Computed values

## Nb$_2$Se$_3$ (space group #11), shear strain of +1.5% between the [001] and [010] directions
MS-PBEl results
electronic density of states near the Fermi level (within about 0.2 eV): 0.467 states/eV per atom

## Cu$_4$Pd (space group #84), biaxially strained by -2.4% in the (001) plane
MEAM (force field) results
energy relative to the unstrained structure: 5.770 meV/atom
⟨σ$_∥$⟩ (tension positive): -3.423 GPa

## FeMn$_3$Pt$_2$ (space group #123), using the Mn$_3$FeNi$_2$ cell parameters
DFT (PBEsol) results
⟨d$_{NN}$⟩: 2.385 Å
avg. NN distance at the Pt site (14 neighbors): 2.685 Å

## Al$_4$AsBi$_6$In$_3$ (space group #160), -0.8% [0001] uniaxial strain
WC results
calculated E$_g$: 0.00 eV

## cobalt trifluoride (space group #221)
MACE-MPA-0 (machine-learned potential) results
v$_L$ (polycrystal): 5.651 km/s
transverse acoustic velocity v$_T$ in polycrystalline form: 2.929 km/s
θ$_D$ from the mean sound velocity: 400.5 K

## MgHg2Zn2Se5 (space group R3m)
r2SCAN meta-GGA results
bulk modulus: 54 GPa

## C6H2Cl4 (space group P21/c)
PET-MAD-S 1.6+D3(BJ) (machine-learned potential) results
remark: doubtful: it relaxed to a cell whose proportions differ from the given one's by over 8%
volume per atom: 16.0 Å3/atom
experimental value: volume 15.68 Å³/atom (90 K, diffraction)

## AlPSe (space group #11)
DFT-LDA results
calculated E$_g$: 0.54 eV